When Sn_Sb (site 1 of 3) in BiSb₃Se₂Te₄ (space group R3m, No. 160) (doped with 11.1% tin) is calculated with LDA, the calculated gap between filled and empty levels is 0.000 eV. When TaNb2VO8 (space group C222) is calculated with PBEsol, the magnetic moment is 0.18 μB/atom. When HfZr₂CN₂ (space group Imm2, No. 44) is calculated with PBEsol, the lattice constant a is 3.235 Å, the lattice constant b is 4.564 Å, the lattice constant c is 9.723 Å, the density is 9.276 g/cm³, the mean distance to the nearest neighbour is 2.274 Å and the shortest distance between two atoms is 2.256 Å. We ran r2SCAN on Al₇GaTe₃Se₃S₂ (space group Pm, No. 6) and found that its electron effective mass is 0.58 m_e. When a (11-20)-oriented GeSnC₂ surface (space group R3m, No. 160) (d_slab = 5.1 Å) is calculated with PBE, the density of states within about 0.2 eV of the Fermi level is 0.279 states/eV per atom. When In₂Ga₄Se₃S₃ (space group Cm, No. 8) is calculated with r2SCAN+D3(BJ), the lattice constant a is 19.55 Å, the lattice constant b is 3.744 Å, the lattice constant c is 8.339 Å, the density is 4.734 g/cm³, the mean distance to the nearest neighbour is 2.406 Å and the β of the conventional cell is 104.7 °. When neutral V_Sr in SRO (SrRuO₃) (space group Cmcm, No. 63) (simulation box of 30 atoms) is calculated with PBE, the density of states within about 0.4 eV of the Fermi level is 0.691 states/eV per atom. When In2AlAs2Sb (space group P3m1) is calculated with MACE-MPA-0 (machine-learned potential), the elastic constant C44 is 18.48 GPa, the Poisson's ratio (Hill average) is 0.312, the Vickers hardness (empirical estimate) is 3.249 GPa, the longitudinal speed of sound in a polycrystal is 3.994 km/s, the transverse speed of sound in a polycrystal is 2.089 km/s and the elastic Debye temperature is 224.8 K. We ran rev-vdW-DF2 on a (001)-oriented cubic zirconium mononitride surface (d_slab = 9.1 Å) and found that its work function is 2.61 eV. Experiment gives ZrN (Fm-3m) a work function of 3.9 eV. When the (11-20) surface of Ni2AsSb (space group P-6m2) (9.4 Å film) is calculated with PBEsol, the mean distance to the nearest neighbour is 2.394 Å, the distance between the film's outermost nuclei is 7.828 Å and the shortest distance between two atoms is 2.304 Å. We ran PBEsol on a (010)-oriented Zr₆CN₅ surface (space group Cmmm, No. 65) (d_slab = 20.6 Å) and found that its work function is 2.38 eV. We ran MACE-MPA-0 (machine-learned potential) on neutral V_Si in zinc blende SiGe (space group F-43m, No. 216) (germanium-rich, 54 atoms/cell) and found that its formation energy is 2.09 eV. We ran PBEsol on a (11-20) slab of silicon carbide (SiC) (space group R3m, No. 160) (d_slab = 6.2 Å) and found that its surface energy is 2.82 J/m2. In the lab, SiC (phase not stated) shows a mean surface energy of 2.8 J/m² (ceramic). When a 2D sheet of WSSe (space group Cm, No. 8) (1-layer-thick film) is calculated with PBE+D3(BJ), the calculated band gap is 1.69 eV. When WSSe (P3m1) is measured, the optical gap is 1.89 eV (film, 1 layer, 4 K, reflectance contrast and photoluminescence). We ran PET-OMat-S (machine-learned potential) on CoCu (space group C2/m) and found that its formation energy is 0.13 eV/atom. We ran WC on Bi_Ge in alpha-quartz germania (space group P3₂21, No. 154) (doped with 11.1% bismuth) and found that its net spin moment of the cell is 1 μB and its largest spin moment on one atom is 0.213 μB. When Te_I in Ca₃PI₃ (space group I4₁32, No. 214) (1 out of 12) is calculated with PBEsol, the substitution energy is 2.18 eV. We ran PET-OMat-S (machine-learned potential) on neutral V_Cl in B1 rubidium chloride (rubidium-rich, 32 atoms/cell) and found that its formation energy is 0.24 eV. We ran LAK on a neutral H interstitial in hcp Cu (space group P63/mmc) (36-atom cell, from the pure elements) (remark: doubtful: it includes the strain energy of another functional's geometry) and found that its formation energy is 0.62 eV. We ran r2SCAN+D3(BJ) on N_O (site 3 of 4) in CuGaW₂O₈ (space group P2, No. 3) (doped with 12.5% nitrogen) and found that its net spin moment of the cell is 1 μB and its largest spin moment on one atom is 0.649 μB. When neutral V_S in CdZnSSe (space group Pmm2, No. 25) (vs. pure elements, 32 atoms/cell) is calculated with PET-OMat-S (machine-learned potential), the formation energy is 2.62 eV. We ran LDA on Sc₂In₂AlGaN₆ (space group Cm, No. 8) (remark: doubtful: it includes the strain energy of another functional's geometry) and found that its energy of mixing from ScInAlN3 and ScInGaN3 in the Cm structure is 1.217 meV/atom. We ran optB88-vdW on neutral V_Si (site 2 of 2) in R8 silicon (space group R-3, No. 148) (biaxial ε∥ = -1% on (0001), 32 atoms/cell) and found that its calculated gap between filled and empty levels is 0.000 eV. When niobium phosphide (NbP) (space group P-6m2, No. 187) is calculated with MS2, the density of states within about 0.2 eV of the Fermi level is 0.235 states/eV per atom and the mean Fermi velocity is 3.369 10⁵ m/s.